Computed values

| compound | symmetry | system | expt. | method | calculated widest gap in the density of states around EF [eV] | calculated energy gap between occupied and unoccupied states [eV] |
|---|---|---|---|---|---|---|
| ZrSnS3Se | Imm2 | Ga_Sn center, 1 in every 4 substituted | - | LAK | 0.455 | 0.000 |
| Zn2SnSe4 | I-4 | Pb_Sn center, 1 in every 5 substituted | - | vdW-DF | 0.670 | 0.670 |
| Ag2CdSiS2Se2 | C2 | - | - | HSE | 1.754 | 1.754 |
| delafossite ScCuO2 | R-3m | In_Sc center, 14.3% In substitution | undoped ScCuO2 (3-layer polytype, R-3m): optical gap 3.88 eV (powder, UV-vis absorption spectra) | rev-vdW-DF2 | 2.224 | 2.224 |